First-principles data

## Rh4Ni5, (100) film, about 8 Å thick ({110} on the underlying cubic axes), with Fe for the outermost Ni
DFT-PBEsol results
electronic density of states near the Fermi level (within about 0.2 eV): 1.582 states/eV per atom
degree of spin polarisation around EF: -15.90 %
maximum local spin moment: 3.086 μB

## monoclinic Tl2HfSe3 (010) surface in P21/m, 7.9 Å film
EV93 results
CBM depth below vacuum: 2.81 eV

## monoclinic Mo3S2SeTe3 in Cm, isolated sheet, 2 layers
HISS results
calculated minimum direct energy gap: 1.213 eV

## trigonal CoPt (10-10) surface in P-3m1, 9.2 Å film
DFT-PBEsol results
remark: doubtful: the cells may differ in a second way, such as a distortion that only some of them made, so their differences needn't come from the stated change
electronic density of states near the Fermi level (within about 0.2 eV): 1.046 states/eV per atom
degree of spin polarisation around EF: -45.20 %
maximum local spin moment: 1.954 μB

## orthorhombic Hf3ZrMn2GaSb2 in Amm2
DFT-PBEsol results
remark: not the ground state
D_calc: 9.777 g cm⁻³
average nearest-neighbor distance ⟨dNN⟩: 2.723 Å
length of lattice vector a: 3.756 Å
b-axis length: 12.73 Å
unit cell dimension c: 7.460 Å
average distance between Zr and its 11 nearest neighbours: 3.105 Å

## rhombohedral ZnW8N9 in R3m, far pair
DFT-PBEsol results
remark: doubtful: the average over energy may be far from the value at the Fermi level itself, and can even change the other way
electronic density of states near the Fermi level (within about 0.4 eV): 0.430 states/eV per atom

## trigonal Ba2Zn2O2SeTe in P3m1, N incorporated on the Se sublattice, 1 in 4
DFT-HSE06 results
substitution energy E_sub: 4.82 eV

## Sn2BiSbSe2S3 in Cm
r2SCAN-L results
remark: doubtful: it includes the strain energy of another functional's geometry
enthalpy of mixing ΔH_mix from the Cm end members Sn2BiSbSe5 and Sn2BiSbS5: 1.727 meV per atom

## tetragonal Ga2Al4P3Sb3 in P-4m2
DFT-r2SCAN results
length of lattice vector a: 4.107 Å
unit cell dimension c: 17.47 Å

## AgCuCdSiSe4 in I-4
M11 results
calculated largest gap near EF: 5.887 eV
calculated occupied-unoccupied gap: 5.887 eV

## trigonal AgAl5 (10-10) surface in P-3m1, 5.0 Å film
DFT-r2SCAN results
electronic density of states near the Fermi level (within about 0.2 eV): 0.410 states/eV per atom

## tetradymite (Bi2Te2S)
HSE06+D3(BJ) results
calculated largest gap near EF: 0.584 eV
calculated occupied-unoccupied gap: 0.584 eV
measured: band gap 0.22 eV (polycrystal, from the Seebeck coefficient against temperature)

## LuH2Br in R-3m
BEEF-vdW results
remark: doubtful
CBM effective mass: 0.69 m₀

## tetragonal InGa2Al2P5 in I-4m2, neutral P vacancy (next to 2 Al and 2 Ga), 30-atom cell, from the pure elements
r2SCAN+SOC results
remark: doubtful: it includes the strain energy of another functional's geometry
energy of formation: 4.27 eV

## orthorhombic La3Al3Si (010) surface in Imm2, 6.6 Å film
DFT-HSE06 results
remark: doubtful: it includes the strain energy of another functional's geometry
surface energy γ: 1.18 J/m²

## Ta2W3Mo2, (10-11)-oriented film, about 11 Å thick (on the ordered crystal's own axes)
DFT-PBEsol results
work function Φ: 3.96 eV

## tetragonal Fr2SnI4 in I4/mmm
DFT-r2SCAN results
CBM effective mass: 0.17 m₀

## triclinic Ga2Al2N3As in P1, neutral Al vacancy (site 2 of 4), 32-atom cell
HISS results
electronic density of states near the Fermi level (within about 0.4 eV): 0.037 states/eV per atom

## AgInSe2 in Pna21, (010) surface, 17.1 Å film
DFT-HSE06 results
calculated energy gap: 1.54 eV
measured: bulk AgInSe2 (chalcopyrite, I-42d): band gap 1.24 eV (300 K)

## V2WB6 in P6/mmm, Mo substituting for V, 1 in 6
PET-OMAD-S (machine-learned potential) results
substitution energy E_sub: 1.40 eV

## orthorhombic Hg3ZnSeTe3 in Pmm2
DFT-PBEsol results
Hill shear modulus: 15.89 GPa
modulus of elasticity (Hill average): 42.75 GPa
Poisson's ratio (Hill): 0.345
longitudinal sound velocity vl (polycrystalline): 3.002 km/s
speed of sound (shear waves, polycrystal): 1.460 km/s
elastic-constant Debye temperature TD: 154.7 K

## orthorhombic BaTeSe in Imm2
PET-MAD-S 1.6 (machine-learned potential) results
volume per atom: 36.1 Å³ per atom

## triclinic Ca3MgNb2N6 in P1
DFT-HSE06 results
hole effective mass (harmonic mean over directions): 0.683 m₀

## trigonal Y3PdZn3Si2 in P31m, neutral Y vacancy, 27-atom cell, from the pure elements
r2SCAN+D3(BJ) results
energy of formation: 4.03 eV